Simulation summary

[PET-OMat-S+D3(BJ) (machine-learned potential)] ordered LiCl0.8Br0.2 (I4/mmm), neutral antisite Br on the Cl sublattice (site 1 of 2), 50-atom host supercell, chemical potentials taken from the elemental phases: formation energy E_f = 0.61 eV
[DFT-PBEsol] Bi6Se2STe6, sheet: CBM depth below vacuum = 4.59 eV
[PBEsol+D3(BJ)] Mg2GeSiN4 (Pc): calculated maximum bandgap in the neighbourhood of the Fermi energy = 3.196 eV, calculated highest occupied to lowest unoccupied eigenvalue gap = 3.196 eV
[PET-OMat-S (machine-learned potential)] In2AlAsSb2 (P3m1), Pb substituting for In (next to 1 As and 3 Sb), under +2% of biaxial strain in the (0001) plane (on the ordered crystal's own axes), 1 in 8: energy of substitution = 0.75 eV
[MS2] tetragonal SnO: N(E) within ~0.2 eV of EF = 0.056 states/eV per atom
[DFT-PBE] herzenbergite (SnS), (110) face, film thickness 3.8 Å: average nearest-neighbor distance = 2.592 Å, film thickness measured between the outermost atomic centers = 2.886 Å, shortest interatomic distance d_min = 2.575 Å
[DFT-r2SCAN] HfTiNbN3 (hafnium titanium niobium nitride) (Imm2), neutral antisite Nb on the Ti sublattice, 30-atom host supercell, chemical potentials taken from the elemental phases (remark: doubtful: it includes the strain energy of another functional's geometry): formation energy E_f = 1.57 eV
[DFT-r2SCAN] beta-MgPd3 (Pm-3m), Ce substituting for Mg, 11.1% Ce: N(E) within ~0.4 eV of EF = 0.756 states/eV per atom
[SCAN] Al2O3 (aluminum oxide), thin (0001)-oriented layer, roughly 9 Å in thickness, outermost Al sites occupied by Ga: CBM depth below vacuum = 2.16 eV
[DFT-PBE] (11-20)-oriented ordered Sn0.5Ge0.25Si0.25 surface (R3m), slab thickness 4.3 Å, H-passivated (remark: doubtful: it includes the strain energy of another functional's geometry): γ (relative to bulk and molecular H2) = 0.350 J m⁻²
[DFT-PBEsol] PtNiSi (F-43m), (110) surface, 5.8 Å film (remark: doubtful): N(E) within ~0.2 eV of EF = 0.260 states/eV per atom
[MACE-MPA-0 (machine-learned potential)] NaNbO3 (sodium niobium oxide) (R3m): average volume per atom = 13.1 Å3/atom; vs experiment: NaNbO3 (Pbcm): volume 11.92 Å³/atom (diffraction)
[DFT-PBEsol] Ti2NbVO8 (titanium niobium vanadium oxide) (Cmm2): magnetization M = 0.16 μB/atom
[DFT-PBEsol] Hg4SnGeSe8 (C2), neutral Hg-on-Se antisite (site 2 of 4), 28-atom cell, from the pure elements (remark: doubtful: it includes the strain energy of another functional's geometry): formation energy E_f = 1.49 eV
[DFT-r2SCAN] YSc2InN4 (yttrium scandium indium nitride) (P2/m), neutral antisite In on the Sc sublattice (site 1 of 2), 32-atom host supercell, chemical potentials taken from the elemental phases: formation energy E_f = 4.56 eV
[DFT-PBE] Au, thin (110)-oriented layer, roughly 9 Å in thickness, outermost Au sites occupied by Ni: work function Φ = 4.66 eV
[DFT-PBEsol] (111)-oriented intermetallic Al3Ni surface (Pm-3m), film thickness 13.3 Å (remark: doubtful: it includes the strain energy of another functional's geometry): surface energy per unit area = 0.77 J m⁻²
[DFT-PBEsol] Ti3CrN4 (titanium chromium nitride) (Pm-3m), Cl-for-N substitution (next to 6 Ti), 6.25% Cl doping: N(E) within ~0.4 eV of EF = 0.421 states/eV per atom, spin polarization ratio near the Fermi energy = 7.94 %, net spin magnetization integrated over the cell = 10.07 μB, highest spin magnetic moment among all atomic sites = 2.152 μB
[r²SCAN+SOC] ordered PtGe0.5Si0.5, thin (100)-oriented layer, film thickness ~7 Å, plane indexed on the ordered lattice, Sn replacing the outermost Ge atoms: N(E) within ~0.2 eV of EF = 0.359 states/eV per atom
[DFT-PBE] Al3N2P (Imm2), (100) surface, 5.0 Å film: average nearest-neighbor distance = 1.930 Å, film thickness measured between the outermost atomic centers = 4.266 Å, shortest interatomic distance d_min = 1.820 Å
[DFT-r2SCAN] (0001)-oriented β-Ge3N4 surface, film thickness 4.7 Å: IP = 6.33 eV
[DFT-PBE] intermetallic TaMo (Cmmm), Mn-for-Mo substitution, 25% Mn doping: lattice parameter a = 3.200 Å, b = 4.623 Å, lattice parameter c = 4.416 Å, mean distance between the dopant and its 8 nearest neighbours = 2.769 Å, change in average atomic volume = -3.121 %
[MS2] (010)-oriented ordered Si1.5Ge0.5C surface (Cc), film thickness 5.1 Å (remark: doubtful: it includes the strain energy of another functional's geometry): surface energy per unit area = 1.63 J m⁻²
[DFT-PBEsol] ordered Si0.5Ge0.5 (P1), neutral Ge vacancy (site 4 of 4), Si-rich case, periodic cell with 32 atoms: formation energy E_f = 3.43 eV
[PET-OMAD-S (machine-learned potential)] Pb3Sn2S5 (C2/m), neutral Pb-on-S antisite (site 1 of 3), 30-atom cell, from the pure elements: formation energy E_f = 2.37 eV
[DFT (LDA)] PtPdSi2 (platinum palladium silicide) (P21/m), (010) face, film thickness 7.1 Å: surface energy per unit area = 1.79 J m⁻²
[DFT-PBEsol] (001)-oriented rutile MoO2 surface, film thickness 8.0 Å: surface energy per unit area = 1.41 J m⁻²
[PBE+D3(BJ)] CdSiAs2 (R3m): N(E) within ~0.2 eV of EF = 0.301 states/eV per atom
[DFT-r2SCAN] (11-20)-oriented intermetallic ThAg2 surface (P6/mmm), film thickness 7.2 Å: average nearest-neighbor distance = 2.942 Å, film thickness measured between the outermost atomic centers = 4.964 Å, shortest interatomic distance d_min = 2.804 Å
[DFT (LDA)] CsAsF6 (R-3): average volume per atom = 15.1 Å3/atom
[HSE06@PBE] GaAlO3 (gallium aluminum oxide) (R3c): calculated band gap = 5.75 eV; vs experiment: GaAlO3 (alloy, R-3c): band gap 6.45 eV (film, XPS energy-loss onset)
[DFT-r2SCAN] (010)-oriented WSiC2 surface (Pmn21), film thickness 6.6 Å: N(E) within ~0.2 eV of EF = 0.955 states/eV per atom